First-principles data

According to HSE, cubic RbTl2SbF6 (space group Fm-3m, No. 225) has a calculated band gap of 3.02 eV.
At the r2SCAN+rVV10 level, SrOs2P2 (space group I4/mmm) shows a calculated band gap of 0.00 eV.
According to r2SCAN+rVV10, tetragonal Cs3Zn8Sb4As4 (space group P4/mmm, No. 123) has a density of 5.27 g/cm³, an energy above competing phases of 40 meV/atom, a cohesive energy of 2.39 eV/atom and a states at Fermi level of 0.18 per eV per atom.
At the r2SCAN+rVV10 level, orthorhombic Cs2Hg3Te4 (space group Ibam, No. 72) shows a density of 6.72 g/cm³, an energy above competing phases of 24 meV/atom and a cohesive energy of 2.15 eV/atom.
At the r2SCAN linear response, mean field level, monoclinic LiCuFe2O4 (space group Pm, No. 6) shows a mean-field Néel temperature by linear response of 1206 K.
In experiments on Li2ZnGeSe4 (Pc), the band gap is 2.5 eV (powder, diffuse reflectance). At the GW (G0W0@r2SCAN) level, tetragonal Li2ZnGeSe4 (space group I-4, No. 82) (start: r²SCAN) shows a calculated band gap of 3.46 eV.
At the HSE level, rhombohedral TlGaF6 (space group R-3, No. 148) shows a calculated least direct gap of 5.04 eV.
According to r²SCAN, monoclinic LiGeSiN3 (space group Cc, No. 9) has a volume of 10.3 Å³/atom.
At the optB88-vdW level, tetragonal ZnIn2Te4 (space group I-4, No. 82) shows a net moment of 0.00 μB/atom.
At the HSE level, trigonal LiLuZnAs2 (space group P3m1, No. 156) shows a calculated band gap of 0.94 eV.
At the G0W0@r2SCAN level, anti-Ruddlesden-Popper Sr4P2O (space group I4/mmm, No. 139) shows a calculated excess of the least direct gap over the band gap by G0W0, before the exciton of 0.07 eV.
At the r²SCAN level, ScVGe (space group I4/mmm) shows a largest atomic moment of 0.19 μB, a magnetisation of 0.00 T, a size of the spin polarisation at Fermi level of 0.0 % and a lead of parallel spins over the best other order of -6.7 meV per magnetic atom.